Benchmark for C4H14Na2O9S4 (Pc)

Volume
- lab: 10.60 Å³/atom (150 K, diffraction)
- calculated, r²SCAN+rVV10: 10.15 Å³/atom